{"formula": "Ge₃Si₃N₈", "sg": "R-3m", "case": "neutral N monovacancy (V_N) (next to 3 Ge and 1 Si), 28-atom host supercell, chemical potentials taken from the elemental phases", "xc": "PET-MAD-S 1.6+D3(BJ) (machine-learned potential)", "defect formation energy [eV]": 3.6}
{"formula": "LaAu", "sg": "Cmcm", "case": "(010) surface, 11.4 Å film", "xc": "PET-OMAD-S (machine-learned potential)", "surface energy [J/m2]": 0.6}
{"formula": "W₂S₃Se", "sg": "P3m1", "case": "Bi replacing W (Bi_W) (next to 6 S), 1/8 substitution", "xc": "LDA", "remark": "doubtful", "net spin moment of the cell [μB]": 0.006, "largest spin moment on one atom [μB]": 0.001}
{"formula": "GaAl₃N₄", "sg": "P3m1", "case": "Ge replacing Ga (Ge_Ga), 1/4 substitution", "xc": "MACE-MPA-0 (machine-learned potential)", "substitution energy [eV]": 1.1}
{"formula": "Cd₃Zn₂S₃Se₂", "sg": "R3m", "case": "(11-20) surface, t_film = 4.1 Å", "xc": "GGA-PBEsol", "surface energy [J/m2]": 0.3}
{"formula": "HfTiSe₄", "sg": "I4₁/amd", "case": "(110) surface, t_film = 9.3 Å", "xc": "PET-MAD-S 1.6 (machine-learned potential)", "surface energy [J/m2]": 0.3}
{"formula": "Si₃P₄", "sg": "I-43d", "case": "neutral Si monovacancy (V_Si), silicon-rich, 28 atoms/cell", "xc": "revTPSS", "remark": "doubtful: it includes the strain energy of another functional's geometry", "defect formation energy [eV]": 1.2}
{"formula": "base-centered orthorhombic (BCO) NiTi", "measured": "NiTi (phase not stated): formation enthalpy -67.8 kJ/mol, or -0.35135 eV/atom (298 K)", "xc": "GGA-PBEsol", "remark": "doubtful: it includes the strain energy of another functional's geometry", "energy of formation [eV/atom]": -0.4}
{"formula": "Ni₂TlSe₂", "sg": "I4/mmm", "case": "Cl replacing Se (Cl_Se), 1/10 substitution", "xc": "GGA-PBEsol", "mean distance from the doped site to its 4 nearest neighbours [Å]": 3.081, "change in volume per atom [%]": 3.463}
{"formula": "NbTiO₄", "sg": "Cmmm", "case": "(010) surface, t_film = 10.2 Å", "xc": "GGA-PBE", "density of states within about 0.2 eV of the Fermi level [states/eV per atom]": 0.595}
{"formula": "InGaPSb", "sg": "P3m1", "case": "neutral O interstitial (Oᵢ), 36-atom host supercell, chemical potentials taken from the elemental phases", "xc": "rSCAN", "remark": "doubtful: it includes the strain energy of another functional's geometry", "defect formation energy [eV]": -2.7}
{"formula": "In₂CTe", "sg": "R3m", "case": "neutral In monovacancy (V_In) (3-fold site), (0001) biaxial strain ε = -1% (indexed on the ordered crystal's axes), 28 atoms per cell, elemental reference states", "xc": "GGA-PBE", "remark": "doubtful", "defect formation energy [eV]": 3.4}
{"formula": "TaNb3N4", "sg": "Imm2", "xc": "r²SCAN", "computed band gap [eV]": 0.0}
{"formula": "3C-SiC", "sg": "F-43m", "measured": "shear modulus 168 GPa (β, ZnS type), Young's modulus 400 GPa (β, ceramic), C11 390 GPa (cubic), C12 132 GPa (give or take 10), C44 236 GPa, Poisson's ratio 0.192 (β, ZnS type)", "xc": "GGA-PBEsol", "shear modulus (Hill average) [GPa]": 189.2, "Young's modulus (Hill average) [GPa]": 440.5, "elastic constant C11 [GPa]": 389.5, "elastic constant C12 [GPa]": 132.7, "elastic constant C44 [GPa]": 245.4, "Poisson's ratio (Hill average)": 0.164}
{"formula": "InAlP2", "sg": "P-4m2", "case": "(100) surface, 6.0 Å film", "xc": "optB86b-vdW", "electron affinity [eV]": 4.9}
{"formula": "La₃Pt₃InGa₂", "sg": "Amm2", "xc": "rev-vdW-DF2", "density of states within about 0.4 eV of the Fermi level [states/eV per atom]": 0.632}